Formula & Space group & Case & Functional & Remark & Result & experiment \\
\hline
Hg2TeSe & P-4m2 & - & DFT (PBEsol) & metallic, and in good metals electrons carry most of the heat; the lattice part leaves out scattering by electrons, so may be too high & lattice thermal conductivity at room temperature, averaged over x, y and z 0.724 W/m-K; lattice contribution to the c-axis thermal conductivity at room temperature 0.669 W/m-K; Tr(κL)/3 at room temperature with zero isotopic mass variance 0.726 W/m-K & - \\
MgZn3S3Se & R3m & - & DFT (PBEsol) & doubtful & lattice thermal conductivity at room temperature, averaged over x, y and z 13.92 W/m-K; κph(300 K) perpendicular to the c axis 13.80 W/m-K; Tr(κL)/3 at room temperature with zero isotopic mass variance 14.49 W/m-K & - \\
lithium metasilicate & Cmc2_1, no. 36 & - & PET-MAD-S 1.6 (machine-learned potential) & - & lattice thermal conductivity at room temperature, averaged over x, y and z 12.85 W/m-K; Tr(κL)/3 at room temperature with zero isotopic mass variance 13.03 W/m-K & - \\
α-quartz SiO2 & P3121 & - & DFT (PBEsol) & doubtful & lattice thermal conductivity at room temperature, averaged over x, y and z 5.178 W/m-K; κph(300 K) perpendicular to the c axis 4.072 W/m-K; lattice contribution to the c-axis thermal conductivity at room temperature 7.392 W/m-K; Tr(κL)/3 at room temperature with zero isotopic mass variance 5.189 W/m-K & thermal conductivity = 7.69 W/(m K) (alpha-quartz, polycrystal, 298 K), thermal conductivity = 6.69 W/(m K) (α-quartz, single crystal, in the basal plane), thermal conductivity = 9.2 W/(m K) (quartz, single crystal, along c, 298 K) \\
strontium sulphide & P6_3/mmc, no. 194 & - & PET-OMAD-S+D3(BJ) (machine-learned potential) & - & lattice thermal conductivity at room temperature, averaged over x, y and z 9.008 W/m-K; κph(300 K) perpendicular to the c axis 9.451 W/m-K; lattice contribution to the c-axis thermal conductivity at room temperature 8.120 W/m-K; Tr(κL)/3 at room temperature with zero isotopic mass variance 9.063 W/m-K & - \\
rhombohedral BTO & R3m, no. 160 & +0.8% biaxial strain parallel to (0001) & PET-OMAD-S (machine-learned potential) & - & lattice thermal conductivity at room temperature, averaged over x, y and z 6.216 W/m-K; κph(300 K) perpendicular to the c axis 6.508 W/m-K; lattice contribution to the c-axis thermal conductivity at room temperature 5.631 W/m-K; Tr(κL)/3 at room temperature with zero isotopic mass variance 6.237 W/m-K & unstrained BaTiO3 (P4mm): thermal conductivity = 3 W/(m K) (ceramic), thermal conductivity = 3.9 W/(m K) (single crystal, in the basal plane, 295 K, frequency-domain thermoreflectance), thermal conductivity = 2.7 W/(m K) (single crystal, along c, 295 K, scanning thermal microscopy) \\
zinc blende cadmium selenide & - & - & r2SCAN meta-GGA & - & lattice thermal conductivity at room temperature, averaged over x, y and z 8.899 W/m-K; Tr(κL)/3 at room temperature with zero isotopic mass variance 9.190 W/m-K & CdSe (hexagonal, P63mc): thermal conductivity = 0.09 W/(cm K) \\
fluorite cadmium(II) fluoride & Fm-3m, no. 225 & -0.75% uniaxial deformation along [111] & DFT (PBEsol) & doubtful: two programs disagree under PBEsol & lattice thermal conductivity at room temperature, averaged over x, y and z 3.781 W/m-K; κph(300 K) perpendicular to the c axis 3.762 W/m-K; lattice contribution to the c-axis thermal conductivity at room temperature 3.819 W/m-K; Tr(κL)/3 at room temperature with zero isotopic mass variance 3.789 W/m-K & unstrained CdF2 (Fm-3m): thermal conductivity = 4.4 W/(m K) (300 K, steady-state longitudinal heat flow) \\
RbZnP & P63/mmc & - & r2SCAN meta-GGA & - & lattice thermal conductivity at room temperature, averaged over x, y and z 4.574 W/m-K; κph(300 K) perpendicular to the c axis 5.887 W/m-K; lattice contribution to the c-axis thermal conductivity at room temperature 1.948 W/m-K; Tr(κL)/3 at room temperature with zero isotopic mass variance 4.800 W/m-K & - \\
ordered Mg0.4Zn0.6Te & Imm2, no. 44 & - & PET-OMAD-S (machine-learned potential) & - & lattice thermal conductivity at room temperature, averaged over x, y and z 8.954 W/m-K; Tr(κL)/3 at room temperature with zero isotopic mass variance 9.210 W/m-K & - \\
RbAlSi & P-6m2 & - & DFT (PBEsol) & doubtful: two programs disagree under PBEsol & lattice thermal conductivity at room temperature, averaged over x, y and z 7.272 W/m-K; κph(300 K) perpendicular to the c axis 9.953 W/m-K; lattice contribution to the c-axis thermal conductivity at room temperature 1.910 W/m-K; Tr(κL)/3 at room temperature with zero isotopic mass variance 7.345 W/m-K & - \\
Mg6Te5S & P31m, no. 157 & - & PET-OMat-S (machine-learned potential) & - & lattice thermal conductivity at room temperature, averaged over x, y and z 6.185 W/m-K; κph(300 K) perpendicular to the c axis 5.970 W/m-K; lattice contribution to the c-axis thermal conductivity at room temperature 6.615 W/m-K; Tr(κL)/3 at room temperature with zero isotopic mass variance 6.384 W/m-K & - \\
wurtzite magnesium sulphide & P6_3mc, no. 186 & - & PET-OMAD-S (machine-learned potential) & - & lattice thermal conductivity at room temperature, averaged over x, y and z 26.48 W/m-K; κph(300 K) perpendicular to the c axis 25.92 W/m-K; lattice contribution to the c-axis thermal conductivity at room temperature 27.60 W/m-K; Tr(κL)/3 at room temperature with zero isotopic mass variance 27.52 W/m-K & - \\
zinc blende aluminium phosphide & - & - & PET-OMAD-S (machine-learned potential) & - & lattice thermal conductivity at room temperature, averaged over x, y and z 86.45 W/m-K; Tr(κL)/3 at room temperature with zero isotopic mass variance 86.45 W/m-K & thermal conductivity = 0.9 W/(cm K) (300 K) \\
ordered ZnTe0.5Se0.5 & P-4m2, no. 115 & - & PET-MAD-S 1.6 (machine-learned potential) & - & lattice thermal conductivity at room temperature, averaged over x, y and z 15.94 W/m-K; κph(300 K) perpendicular to the c axis 16.29 W/m-K; lattice contribution to the c-axis thermal conductivity at room temperature 15.25 W/m-K; Tr(κL)/3 at room temperature with zero isotopic mass variance 16.69 W/m-K & - \\
LuAP & R32, no. 155 & - & PET-OMAD-S (machine-learned potential) & - & lattice thermal conductivity at room temperature, averaged over x, y and z 2.820 W/m-K; κph(300 K) perpendicular to the c axis 2.421 W/m-K; lattice contribution to the c-axis thermal conductivity at room temperature 3.618 W/m-K; Tr(κL)/3 at room temperature with zero isotopic mass variance 2.820 W/m-K & LuAlO3 (perovskite, Pnma): thermal conductivity = 11 W/(m K) (single crystal, undoped, approximate literature average) \\
indium(III) antimonide & - & - & r2SCAN meta-GGA & - & lattice thermal conductivity at room temperature, averaged over x, y and z 15.63 W/m-K; Tr(κL)/3 at room temperature with zero isotopic mass variance 15.74 W/m-K & thermal conductivity = 0.17 W/(cm K) (cubic, 300 K) \\
Sr2SeS & P4/mmm & - & PET-OMat-S (machine-learned potential) & - & lattice thermal conductivity at room temperature, averaged over x, y and z 6.560 W/m-K; κph(300 K) perpendicular to the c axis 6.765 W/m-K; lattice contribution to the c-axis thermal conductivity at room temperature 6.149 W/m-K; Tr(κL)/3 at room temperature with zero isotopic mass variance 6.657 W/m-K & - \\
TiGeO4 & Cmmm, no. 65 & at 5 GPa & PET-OMat-S (machine-learned potential) & - & lattice thermal conductivity at room temperature, averaged over x, y and z 18.21 W/m-K; Tr(κL)/3 at room temperature with zero isotopic mass variance 18.52 W/m-K & - \\
antifluorite sodium selenide & - & - & DFT (PBEsol) & - & lattice thermal conductivity at room temperature, averaged over x, y and z 4.545 W/m-K; Tr(κL)/3 at room temperature with zero isotopic mass variance 4.596 W/m-K & - \\
wurtzite beryllium sulphide & - & +1% biaxial strain parallel to (0001) & PET-MAD-S 1.6 (machine-learned potential) & - & lattice thermal conductivity at room temperature, averaged over x, y and z 108.4 W/m-K; κph(300 K) perpendicular to the c axis 110.3 W/m-K; lattice contribution to the c-axis thermal conductivity at room temperature 104.5 W/m-K; Tr(κL)/3 at room temperature with zero isotopic mass variance 115.2 W/m-K & - \\
NiAs-type barium monoxide & P6_3/mmc, no. 194 & - & PET-OMat-S (machine-learned potential) & - & lattice thermal conductivity at room temperature, averaged over x, y and z 3.571 W/m-K; κph(300 K) perpendicular to the c axis 3.259 W/m-K; lattice contribution to the c-axis thermal conductivity at room temperature 4.195 W/m-K; Tr(κL)/3 at room temperature with zero isotopic mass variance 3.578 W/m-K & BaO (Fm-3m): thermal conductivity = 3 W/(m K) (300 K, experimental value quoted from Landolt-Börnstein), thermal conductivity = 2.3 W/(m K) (300 K) \\
Mg2CdO3 & I4/mmm, no. 139 & - & PET-OMAD-S (machine-learned potential) & - & lattice thermal conductivity at room temperature, averaged over x, y and z 5.492 W/m-K; κph(300 K) perpendicular to the c axis 6.630 W/m-K; lattice contribution to the c-axis thermal conductivity at room temperature 3.217 W/m-K; Tr(κL)/3 at room temperature with zero isotopic mass variance 5.559 W/m-K & - \\
ordered CdS0.5Te0.5 & R3m, no. 160 & - & PET-OMAD-S (machine-learned potential) & - & lattice thermal conductivity at room temperature, averaged over x, y and z 4.290 W/m-K; κph(300 K) perpendicular to the c axis 4.403 W/m-K; lattice contribution to the c-axis thermal conductivity at room temperature 4.063 W/m-K; Tr(κL)/3 at room temperature with zero isotopic mass variance 4.360 W/m-K & - \\